Calculated properties

Compound	Symmetry	System	Functional	Remark	Result	experiment
MgScPt$_4$Si$_2$	Amm2	-	r²SCAN	-	volume 15.7 Å^3/atom	-
Na$_2$AlNiO$_4$	P2/m	-	HSE06	not the ground state	maximum site-projected spin moment 0.891 μB	-
NiTi	P31m	at 8 GPa	LDA	-	magnetic moment 0.00 Bohr magnetons per atom	-
Ag4Mg5Tl	P4/mmm	-	vdW-DF-cx	doubtful: it includes the strain energy of another functional's geometry	E$_{form}$ -0.20 eV atom⁻¹	-
Mg$_3$LuAl$_2$N$_3$O$_3$	C2/m	-	HSE06	-	calculated electronic band gap 3.87 eV	-
FePSe	P2$_1$/c	+0.75% uniaxial strain along [001]	GAM	doubtful: the gap is so narrow that the bands may be inverted	directionally averaged hole effective mass (harmonic mean) 0.926 m0	-
RuPtP	F-43m	-	MS1	-	volume 14.2 Å^3/atom	-
BeCl2	Ibam	on the lattice of BeBr2	r2SCAN+D3(BJ)	-	mean nearest-neighbour (NN) spacing 2.056 Å; average distance from the Cl site to its 2 nearest neighbors 2.056 Å	-
Hg$_5$CdS$_3$Se$_3$	P3m1	-	Stillinger-Weber (force field)	-	lowest zone-center optical phonon frequency (negative if imaginary) 25.18 cm⁻¹	-
Zr$_5$Al$_3$C	P6$_3$/mcm	-	PBEsol	-	volume 18.2 Å^3/atom	-
CH$_7$N$_7$O$_4$	Pc	-	r2SCAN+D3(BJ)	-	volume 8.9 Å^3/atom	volume 9.59 Å³/atom (293 K, diffraction)
LiNaAl$_2$Se$_4$	Amm2	-	PBEsol	-	volume 24.7 Å^3/atom	-
HfGeSi$_2$O$_8$	I-4m2	-	PBEsol	-	conduction-band effective mass 0.38 m0	-
Ge$_2$ZnO$_2$Cl$_2$	C2/m	-	r2SCAN+rVV10	-	E$_{form}$ -1.29 eV atom⁻¹	-
alpha-BiFeO$_3$	-	+2% biaxial strain in the (11-20) plane	HSE06	doubtful: the k-points may have missed a band edge, or a crossing of bands	calculated electronic band gap 3.58 eV	-
V$_2$MoAl	P4$_2$/mmc	-0.5% uniaxial strain along [110]	r²SCAN	-	volume 14.2 Å^3/atom	-
Be2Zn3S5	R3m	-1.2% uniaxial strain along [0001]	PET-OMAD-S+D3(BJ) (machine-learned potential)	-	volume 16.6 Å^3/atom	-
CsNa$_2$SbSe$_4$	I-42m	+1.6% uniaxial strain along [100], other dimensions held	HSE06	-	mean nearest-neighbour (NN) spacing 2.754 Å; minimum distance from Se to its nearest neighbors 2.480 Å; largest Se–ligand distance in the first coordination shell 2.480 Å	-
Hf$_5$SnN$_8$	F-43m	-	HSE06	-	calculated electronic band gap 2.05 eV	-
FeCu$_2$Ga$_3$	P4/mmm	-	PBEsol	-	lowest zone-center optical phonon frequency (negative if imaginary) 88.34 cm⁻¹	-
MnVO4	Pmc21	-	HSE06	doubtful: it includes the strain energy of another functional's geometry	E$_{form}$ -2.06 eV atom⁻¹	-
W$_3$Se$_3$S$_2$Te	Cm	+2.25% shear strain between [100] and [010]	r2SCAN+D3(BJ)	-	photon energy at which the absorption coefficient reaches 10 μm⁻¹ 1.829 eV; spectral reflectance at 589 nm 39.53 %; optical constant n at 589 nm 4.317; 589 nm extinction coefficient 0.536; optical constant n at 193 nm 2.015; 193 nm extinction coefficient 2.327	-
AlGaPbBr$_6$	R3	-	rev-vdW-DF2	-	conduction-band effective mass 0.45 m0	-
CrMoIr$_2$	P2/m	on the lattice of CrFeIr2	optB88-vdW	-	electronic DOS in a window of about ±0.2 eV centered on the Fermi energy 0.702 states/eV per atom	-
AgBiF$_4$	Pmn2$_1$	-	r²SCAN	-	calculated smallest direct gap 2.580 eV	-
Cd$_2$ZnSSe$_2$	Cmc2$_1$	-2.4% uniaxial strain along [100]	r²SCAN	-	volume 25.2 Å^3/atom	-
SiSe$_2$	P6$_3$/mmc	-	r2SCAN+D3(BJ)	doubtful: it relaxed to a cell whose proportions differ from the given one's by over 8%	volume 20.9 Å^3/atom	SiSe2 (Ibam): volume 28.25 Å³/atom (diffraction)
Ba$_4$BiI$_5$	Immm	-	PET-OMat-S+D3(BJ) (machine-learned potential)	without LO-TO splitting	highest phonon wavenumber at q = 0 (without LO–TO splitting) 115 cm⁻¹	-
alpha-NiMoO4	C2/m	-	HSE06	doubtful	conduction-band effective mass 1.57 m0	-
trirutile Ta$_2$VO$_6$	-	+2% biaxial strain in the (100) plane, other dimensions held	r²SCAN	not the ground state	maximum site-projected spin moment 2.501 μB; ΔE vs. the undeformed cell 12.79 meV atom⁻¹; mean biaxial stress (tension positive) 8.839 GPa	-
Sn$_3$SSe$_2$Te$_3$	P3m1	on the lattice of Pt3SSe2Te3	LAK	doubtful	electronic DOS in a window of about ±0.2 eV centered on the Fermi energy 0.267 states/eV per atom	-
Ac$_2$SeH$_4$	R-3m	-	PBEsol	without LO-TO splitting	highest phonon wavenumber at q = 0 (without LO–TO splitting) 1081 cm⁻¹	-